Computed values

gold in Fm-3m, no. 225
functional: PBEsol
density of states within about 0.4 eV of the Fermi energy: 0.295 states/eV per atom
orientationally averaged unscreened plasma frequency: 8.683 eV
bulk resistivity × MFP, directional mean: 8.679 10⁻¹⁶ Ω m²
observed: plasma energy 8.6 eV (Drude fit to optical data)

CN2Nb2Ti in Pm, no. 6
functional: optB88-vdW
density of states within about 0.4 eV of the Fermi energy: 0.460 states/eV per atom

bismuth antimonide in P2/m, no. 10, 3 + 3 superlattice
functional: PBE
remark: doubtful: differences from other cells or methods may come from unequal k-meshes, smearings or other settings
density of states within about 0.4 eV of the Fermi energy: 0.208 states/eV per atom

MnCrRhCo in P4/nmm, 1 + 1 superlattice
functional: PBE
density of states within about 0.4 eV of the Fermi energy: 0.907 states/eV per atom
spin polarization near the Fermi level: 67.25 %
maximum site-projected spin moment: 3.160 μ_B

C2MoTi2W in P3m1, no. 156, 1 + 1 superlattice
functional: LDA
density of states within about 0.4 eV of the Fermi energy: 0.550 states/eV per atom

CoPd in P-6m2
functional: PBE+D2
density of states within about 0.4 eV of the Fermi energy: 1.090 states/eV per atom
spin polarization near the Fermi level: -73.31 %
maximum site-projected spin moment: 1.957 μ_B
observed: Co0.5Pd0.5 (alloy, Fm-3m): ordered moment 1.97 μB (for Co, magnetic diffuse neutron scattering)

HfN3NbZr in P3m1, no. 156
functional: PBEsol
density of states within about 0.4 eV of the Fermi energy: 0.353 states/eV per atom

CGe3Pb2Si2 in Pmm2, no. 25
functional: PBEsol
density of states within about 0.4 eV of the Fermi energy: 0.301 states/eV per atom

BGaLi4Sb2 in R-3m, no. 166, 2 + 2 superlattice
functional: PBE
density of states within about 0.4 eV of the Fermi energy: 0.218 states/eV per atom

Ba2GeO6Sn in P4/mmm, no. 123, 2 + 2 superlattice
functional: PBEsol
remark: doubtful
density of states within about 0.4 eV of the Fermi energy: 0.028 states/eV per atom

TiAl3-type Ga3Nb
functional: PBEsol
density of states within about 0.4 eV of the Fermi energy: 0.211 states/eV per atom

P2ReW in Pmm2, no. 25
functional: r²SCAN
density of states within about 0.4 eV of the Fermi energy: 0.403 states/eV per atom

Hf2S2SeTe in Cm, no. 8
functional: LDA
density of states within about 0.4 eV of the Fermi energy: 0.185 states/eV per atom

HfSeTe in C2/m, no. 12
functional: PBE+D3(BJ)
density of states within about 0.4 eV of the Fermi energy: 0.189 states/eV per atom

BiK2La2Sb in Pmm2, no. 25, 2 + 2 superlattice
functional: PBE
density of states within about 0.4 eV of the Fermi energy: 0.627 states/eV per atom

anti-ThCr2Si2-type BiLa2O2
functional: PBEsol
remark: doubtful
density of states within about 0.4 eV of the Fermi energy: 0.160 states/eV per atom